Calculated properties

ScAu6Bi (space group P4/mmm)
functional: DFT (PBEsol)
volume: 19 Å³ per atom

CaIr2Al7 (space group I4/mmm)
functional: r²SCAN+rVV10+SOC
volume: 18 Å³ per atom

chalcopyrite CuGaS2, +1.5% uniaxial deformation along [100]
functional: DFT (PBEsol)
volume: 18 Å³ per atom
experiment: unstrained CuGaS2 (I-42d): volume = 18.75 Å³/atom (diffraction)

Ti3Ni5 (space group Cmmm)
functional: DFT (PBEsol)
volume: 12 Å³ per atom

MoO3 (space group Cmcm), -2% uniaxial deformation along [100]
functional: rev-vdW-DF2
volume: 13 Å³ per atom
experiment: unstrained MoO3 (Pnma): volume = 12.69 Å³/atom (diffraction)

Ta5BSn3 (space group P63/mcm)
functional: DFT (PBEsol)
volume: 17 Å³ per atom

MgHg3STe3 (space group Amm2)
functional: vdW-DF-cx
volume: 32 Å³ per atom

Cd2HgMgTe4 (space group Cm)
functional: PET-OMat-S (machine-learned potential)
volume: 36 Å³ per atom

chalcostibite CuSbS2 (space group Pnma), -1.2% uniaxial strain along [010]
functional: hybrid DFT (HSE06)
volume: 21 Å³ per atom
experiment: unstrained CuSbS2 (Pnma): volume = 20.70 Å³/atom (diffraction)

Ca2ZnIn2 (space group C2/m)
functional: SG4
volume: 26 Å³ per atom

CuPtAl12 (space group R-3)
functional: DFT (PBEsol)
volume: 15 Å³ per atom

Rb2Au2HfTe4 (space group C2/m)
functional: DFT (r2SCAN)
volume: 32 Å³ per atom

LiScZrCoCu2Al3 (space group Pm)
functional: DFT (PBEsol)
volume: 15 Å³ per atom

Ag5PS4Cl2 (space group Amm2)
functional: r²SCAN+D4
volume: 21 Å³ per atom
experiment: volume = 21.53 Å³/atom (diffraction)

Fe5GaIn2 (space group P4/mmm), at 15 GPa
functional: SevenNet-0 (machine-learned potential)
remark: doubtful: it relaxed to a cell whose proportions differ from the given one's by over 8%
volume: 13 Å³ per atom

YNiAl3 (space group Pnma), +0.75% uniaxial deformation along [010]
functional: DFT (r2SCAN)
volume: 17 Å³ per atom

NbGe (space group Immm), -1.5% uniaxial deformation along [100]
functional: DFT (r2SCAN)
volume: 17 Å³ per atom

BaLaTi2O5 (space group P4/mmm)
functional: DFT (PBEsol)
volume: 13 Å³ per atom

Tl2PbZn2S4 (space group C2/m)
functional: SevenNet-l3i5 (machine-learned potential)
volume: 26 Å³ per atom

SrLi2O2 (space group I41/amd)
functional: rigid-ion Morse (force field)
volume: 14 Å³ per atom

Pt2Ag3 (space group I4/mmm)
functional: DFT (r2SCAN)
volume: 16 Å³ per atom

Ta2Co (space group I4/mcm)
functional: DFT (PBEsol)
volume: 15 Å³ per atom
experiment: volume = 15.49 Å³/atom (diffraction)

AgAlS2 (space group R-3m)
functional: DFT (r2SCAN)
volume: 20 Å³ per atom
experiment: AgAlS2 (P3m1): volume = 18.14 Å³/atom (diffraction)

α′-Ag3In (space group Pm-3m), +2.4% uniaxial deformation along [110]
functional: DFT (r2SCAN)
volume: 18 Å³ per atom
experiment: unstrained Ag3In (Pm-3m): volume = 17.79 Å³/atom (diffraction)